1. Cl3FRbSb (space group P2_1/m): HSE06 theoretical least direct gap 3.55 eV
2. Sr2BiAlO6 (space group R-3): HSE06 theoretical least direct gap 2.28 eV
3. Ba8Zr3O14 (space group P2/c): HSE06 theoretical least direct gap 4.50 eV
4. cubic MgO6Pb2Te: HSE06 theoretical least direct gap 4.22 eV
5. NaSbTeO6 (space group Imma): r2SCAN theoretical least direct gap 2.03 eV
6. CsF3NTa (space group P-62m): HSE06 theoretical least direct gap 2.78 eV
7. H4NO3V (space group Pbcm): HSE06 theoretical least direct gap 4.79 eV
8. Sr3V2O8 (space group R-3m): HSE06 theoretical least direct gap 5.48 eV; vs measured: band gap = 3.45 eV (powder, 295 K, UV-visible diffuse reflectance)
9. N2Sr2Zn (space group I4/mmm): HSE06 theoretical least direct gap 1.69 eV
10. Al3InP4 (space group R3m): HSE06 theoretical least direct gap 2.83 eV
11. anti-Ruddlesden-Popper Sr4Sb2O (space group I4/mmm): HSE06 theoretical least direct gap 1.71 eV
12. ZrPO3N (space group Ima2): HSE06 theoretical least direct gap 5.31 eV
13. (H3O)H2OF (space group C2/m): r²SCAN+rVV10 theoretical least direct gap 6.83 eV
14. InTe3Y (space group P3m1): optB86b-vdW theoretical least direct gap 0.51 eV
15. rhombohedral aluminium trifluoride: HSE06 theoretical least direct gap 10.73 eV; vs measured: band gap = 11.0 eV (approximate value)
16. matlockite-type strontium chloride fluoride: r2SCAN theoretical least direct gap 6.51 eV